Computed values

| compound | symmetry | case | functional | result | experiment |
|---|---|---|---|---|---|
| MgLu₂Ag | Fm3̄m, No. 225 | - | OFR2 | electronic density of states near the Fermi level (within about 0.2 eV) 0.760 states/eV per atom; mean Fermi velocity ⟨v_F⟩ 4.253 10⁵ m/s | - |
| Mg3Y3IrSi2 | P-62m | - | PBEsol | electronic density of states near the Fermi level (within about 0.2 eV) 0.503 states/eV per atom; arithmetic mean of the Voigt and Reuss shear moduli 54.39 GPa; polycrystalline Young's modulus (Hill) 133.7 GPa; elastic tensor component C11 140.8 GPa; elastic tensor component C12 41.68 GPa; elastic tensor component C13 59.77 GPa | - |
| FePt2Ni | P4/mmm | - | rev-vdW-DF2 | electronic density of states near the Fermi level (within about 0.2 eV) 0.961 states/eV per atom; mean Fermi velocity ⟨v_F⟩ 3.027 10⁵ m/s; spin polarization P close to the Fermi level -56.65 %; maximum atom-resolved spin moment 3.089 Bohr magnetons | - |
| B2 nickel monoaluminide | - | +2% uniaxial strain along [110] | revTPSS | electronic density of states near the Fermi level (within about 0.2 eV) 0.419 states/eV per atom; mean Fermi velocity ⟨v_F⟩ 6.942 10⁵ m/s; strain energy per atom 3.822 meV per atom; σ (uniaxial, tension positive) 5.229 GPa | - |
| RuAl₄ | P6̄m2, No. 187 | - | rSCAN | electronic density of states near the Fermi level (within about 0.2 eV) 0.413 states/eV per atom | - |
| LaScNi₂Sn₂ | P3̄m1, No. 164 | +2.25% shear strain between [11-20] and [0001] | HISS | electronic density of states near the Fermi level (within about 0.2 eV) 0.296 states/eV per atom; strain energy per atom 1.620 meV per atom; shear stress τ 1.130 GPa | - |
| LaPtSi | I4₁md, No. 109 | -0.5% biaxial strain in the (001) plane | LDA | electronic density of states near the Fermi level (within about 0.2 eV) 0.648 states/eV per atom; strain energy per atom 0.583 meV per atom; mean in-plane stress σ_∥ (positive = tensile) -0.786 GPa | - |
| RuTiAl | I4mm, No. 107 | +6.75% shear strain between [110] and [001] | vdW-DF2 | electronic density of states near the Fermi level (within about 0.2 eV) 1.312 states/eV per atom; mean Fermi velocity ⟨v_F⟩ 1.708 10⁵ m/s; maximum atom-resolved spin moment 0.000 Bohr magnetons | - |
| Ti₄N | Pm3̄m, No. 221 | - | LAK | electronic density of states near the Fermi level (within about 0.2 eV) 0.977 states/eV per atom | - |
| Ga₃SbN₃As | P3m1, No. 156 | on the lattice of Ga3AlN3As | AM05 | electronic density of states near the Fermi level (within about 0.2 eV) 0.234 states/eV per atom | - |
| Cu₂GeSTe₂ | Imm2, No. 44 | +3% uniaxial strain along [001], other dimensions held | HSE06 | electronic density of states near the Fermi level (within about 0.2 eV) 0.131 states/eV per atom; strain energy per atom 4.976 meV per atom; σ (uniaxial, tension positive) 2.190 GPa | - |
| HfFe₄Pd | F4̄3m, No. 216 | - | PBEsol | electronic density of states near the Fermi level (within about 0.2 eV) 0.973 states/eV per atom; spin polarization P close to the Fermi level -18.72 %; arithmetic mean of the Voigt and Reuss shear moduli 100.9 GPa; polycrystalline Young's modulus (Hill) 258.4 GPa; elastic tensor component C11 304.5 GPa; elastic tensor component C12 141.3 GPa | - |
| V₂Ni | Fmmm, No. 69 | - | HSEsol | electronic density of states near the Fermi level (within about 0.2 eV) 0.650 states/eV per atom; mean Fermi velocity ⟨v_F⟩ 4.670 10⁵ m/s | - |
| BaIr₂Pd | R3m, No. 160 | - | r2SCAN | electronic density of states near the Fermi level (within about 0.2 eV) 1.019 states/eV per atom; mean Fermi velocity ⟨v_F⟩ 2.445 10⁵ m/s | - |
| SrAuGa₃ | I4mm, No. 107 | - | HSE06 | electronic density of states near the Fermi level (within about 0.2 eV) 0.312 states/eV per atom | - |
| MgZr3N | Pmmm | at 8 GPa | HSE06 | electronic density of states near the Fermi level (within about 0.2 eV) 0.394 states/eV per atom | - |
| L12 Mn₃Ge | - | +2% biaxial strain in the (001) plane | HSE06 | electronic density of states near the Fermi level (within about 0.2 eV) 0.570 states/eV per atom; spin polarization P close to the Fermi level -53.10 %; maximum atom-resolved spin moment 4.366 Bohr magnetons | unstrained Mn3Ge (Pm-3m): ordered moment = 0.87 μB (powder, for Mn, saturation magnetisation per Mn) |
| Y₂TeSe | P4mm, No. 99 | - | LDA | electronic density of states near the Fermi level (within about 0.2 eV) 0.476 states/eV per atom; mean Fermi velocity ⟨v_F⟩ 5.736 10⁵ m/s | - |
| Ca₂Ag₂Al | Immm, No. 71 | - | PBEsol | electronic density of states near the Fermi level (within about 0.2 eV) 0.469 states/eV per atom | - |
| Pt₃Zn | I4/mmm, No. 139 | - | r2SCAN | electronic density of states near the Fermi level (within about 0.2 eV) 1.102 states/eV per atom; mean Fermi velocity ⟨v_F⟩ 2.700 10⁵ m/s | - |
| BaRhGeSi₂ | I4mm, No. 107 | - | HSE06 | electronic density of states near the Fermi level (within about 0.2 eV) 0.332 states/eV per atom; arithmetic mean of the Voigt and Reuss shear moduli 38.76 GPa; polycrystalline Young's modulus (Hill) 102.2 GPa; elastic tensor component C11 128.5 GPa; elastic tensor component C12 93.51 GPa; elastic tensor component C13 65.32 GPa | - |
| HfZr₂Ni | P4/mmm, No. 123 | on the lattice of HfZr2Pd | r2SCAN | electronic density of states near the Fermi level (within about 0.2 eV) 1.053 states/eV per atom; mean Fermi velocity ⟨v_F⟩ 2.771 10⁵ m/s | - |
| Heusler TiCo₂Al | Fm3̄m, No. 225 | +2% uniaxial strain along [110], other dimensions held | vdW-DF-cx | electronic density of states near the Fermi level (within about 0.2 eV) 0.532 states/eV per atom; mean Fermi velocity ⟨v_F⟩ 2.906 10⁵ m/s; spin polarization P close to the Fermi level 48.99 %; maximum atom-resolved spin moment 0.532 Bohr magnetons | unstrained TiCo2Al (Fm-3m): ordered moment = 0.35 μB (for Co) |
| Pd₂CuSn₄ | R3̄m, No. 166 | +3.6% shear strain between [0001] and [1-100] | HSEsol | electronic density of states near the Fermi level (within about 0.2 eV) 0.283 states/eV per atom; strain energy per atom 4.056 meV per atom; shear stress τ 1.696 GPa | - |